ZnAl₂O₄ spinel (Fd3̄m) / SCAN / isotropic shear modulus 112 GPa / polycrystalline elastic modulus E 286 GPa / ν (polycrystalline) 0.280 / elastic constant C11 312 GPa / elastic constant C12 168 GPa / elastic constant C13 168 GPa [observed: shear modulus = 95.1 GPa (gahnite, Voigt-Reuss-Hill average, Brillouin scattering), Young's modulus = 242 GPa (spinel, ceramic, fully dense), C11 = 295 GPa (spinel, single crystal, 298 K, Brillouin scattering), C12 = 163 GPa (spinel, single crystal, 298 K, Brillouin scattering)]
PbCuAsS3 (Pmn21) / RPBE / cell volume per atom 26 A^3/atom [observed: volume = 22.44 Å³/atom (diffraction)]
Th3P4-type La₃S₄ / BLYP / enthalpy of formation -2.2 eV/atom [observed: formation enthalpy = -401 kcal/mol (298 K)]
K₂ZnSn₂Se₆ (P4/ncc) / vdW-DF2 / enthalpy of formation -0.7 eV/atom
Pb₂MnO₄ (P4̄2₁c) / SCAN / enthalpy of formation -1.6 eV/atom
2H-SnS2 (P-3m1) / LAK / cell volume per atom 24 A^3/atom
K₂Mg(CO₃)₂ (R3̄m) / LDA / enthalpy of formation -2.2 eV/atom
CsCl-type TmAu (Pm-3m) / rVV10 / cell volume per atom 23 A^3/atom [observed: volume = 21.73 Å³/atom (diffraction)]
YbAs (Fm3̄m) / vdW-DF2 / spin contribution to the Yb magnetic moment 0.00 μB [observed: ordered moment = 0.82 μB (for Yb)]
K₂FeGe₃Se₈ (P2₁) / LAK / spin contribution to the Fe magnetic moment 3.44 μB
LiNbO3-type LiTaO₃ / revPBE / enthalpy of formation -2.6 eV/atom [observed: formation enthalpy = -1419.2 kJ/mol (hexagonal, 298 K)]
MgNi₃C (Pm3̄m) / LDA / net magnetic moment μ 0.0 μ_B/atom
rock-salt UN / HSE06+D3 / cell volume per atom 14 A^3/atom [observed: volume = 14.62 Å³/atom (diffraction)]
cubic HgF₂ / revPBE / a 5.715 Å [observed: a = 5.54 Å (fluorite type)]
InN / HSE06+D3 / calculated VBM–CBM gap 0.8 eV [observed: band gap = 0.7 eV (photoluminescence)]
Mo₂S₃ (P2₁/m) / r²SCAN / enthalpy of formation -0.8 eV/atom [observed: formation enthalpy = -407.1 kJ/mol, or -0.8439 eV/atom (monoclinic, 298 K)]
L12 FeNi₃ (Pm3̄m) / HSE06+D3 / cell volume per atom 11 A^3/atom [observed: volume = 11.14 Å³/atom (diffraction)]
α-Mg / revTPSS / isotropic shear modulus 20.2 GPa / polycrystalline elastic modulus E 51.4 GPa / ν (polycrystalline) 0.276 / elastic constant C11 67.2 GPa / elastic constant C12 29.5 GPa / elastic constant C13 21.0 GPa [observed: shear modulus = 17 GPa (298 K, annealed), Young's modulus = 45 GPa (soft), Poisson's ratio = 0.28 (hcp), C11 = 58.6 GPa (single crystal), C12 = 25.7 GPa (single crystal), C13 = 21.4 GPa (single crystal, 298 K, adiabatic, ultrasonic pulse)]
orthorhombic GdAlO₃ / PBE0 (remark: of the electrons alone, at long wavelengths) / refractive index 1.97 / optical birefringence 0.0267
CsVO3 (Pbcm) / HSE06+D3 / cell volume per atom 19 A^3/atom [observed: volume = 19.11 Å³/atom (diffraction)]
CsSmCdSe3 (Cmcm) / MS2 / enthalpy of formation -1.4 eV/atom
double hexagonal close-packed La / PBE / elastic constant C33 52.2 GPa / elastic constant C44 14.0 GPa / elastic constant C66 15.1 GPa
cotunnite-type PbBr₂ (Pnma) / PBE / cell volume per atom 42 A^3/atom [observed: volume = 30.34 Å³/atom (diffraction)]
Zn₂MoO₄(SeO₃) (P2₁) / PBEsol / a 5.131 Å / b-axis length 8.367 Å / lattice parameter c 7.216 Å / ∠(a, c) 99.45 degrees